Simulation summary

We ran GW (G0W0@PBE) on wurtzite Si₀.₅Ge₀.₅ [P6₃mc] and found that its calculated minimum direct band gap is 0.797 eV.
When NiZrP₂ [P4/nmm] is calculated with SevenNet-0 (machine-learned potential), the ΔE_f is -0.96 eV per atom.
We ran r2SCAN on AlCoPtNi [Pmmm] and found that its electronic density of states near the Fermi level (within about 0.2 eV) is 0.473 states/eV per atom, its ⟨v_F⟩ is 3.736 10⁵ m/s, its spin polarization near E_F is -52.24 % and its maximum local spin moment is 1.823 Bohr magnetons.
Experiment gives GaS (hexagonal (lamellar), P63/mmc) at ambient pressure a density of 3.86 g/cm³. When GaS [I4/mcm] (at 2 GPa) is calculated with r2SCAN, the cell parameter a is 7.364 Å, the c-axis length is 5.943 Å, the ρ_calc is 4.196 g cm⁻³, the mean nearest-neighbor separation is 2.457 Å and the average distance from the Ga site to the atoms in its nearest-neighbour shell is 3.043 Å.
Experiment gives unstrained SnSe (orthorhombic (GeS-type, Pnma)) a smallest direct gap of 1.07 eV (single crystal, 20 K, photoreflectance). When SnSe [Fm-3m] (on the lattice of GeSe) is calculated with r2SCAN (remark: doubtful: the k-points may have missed a band edge, or a crossing of bands), the calculated minimum direct band gap is 0.354 eV.
As measured, GeBi2Te4 (R-3m) has a volume of 29.61 Å³/atom (diffraction). When GeBi₂Te₄ [I-4m2] is calculated with optB88-vdW, the average volume per atom is 35.0 Å3/atom.
Measurements on CdI2 (P63mc) find a band gap of 3.2 eV (an indirect gap, at an unstated temperature, by optical absorption, on a single crystal). When 6H-CdI2 [P3m1] is calculated with r2SCAN+D4, the calculated band gap is 2.64 eV.
Measurements on ScF3 (Pm-3m) find a volume of 16.15 Å³/atom (300 K, diffraction). We ran PBE on ScF₃ [Pm-3m] and found that its average volume per atom is 16.9 Å3/atom.
When La₃Re₂O₁₀ [C2/m] (-1.5% biaxial strain in the (001) plane) is calculated with LAK, the magnetization M is 0.07 μB/atom.
We ran PET-MAD-S 1.6 (machine-learned potential) on Al₇P₆As [R3m] and found that its lowest q = 0 optical phonon frequency ν_opt (minus sign if imaginary) is 52.01 cm⁻¹.
We ran PET-OMAD-S (machine-learned potential) on ScHfMo₂Ga₂ [Amm2] (-3% uniaxial strain along [010]) and found that its strain energy E_s is 8.821 meV atom⁻¹ and its tension-positive uniaxial stress is -5.562 GPa.
When ordered AgAlSe₁.₅Te₀.₅ [C2] is calculated with HSE06, the calculated band gap is 2.03 eV.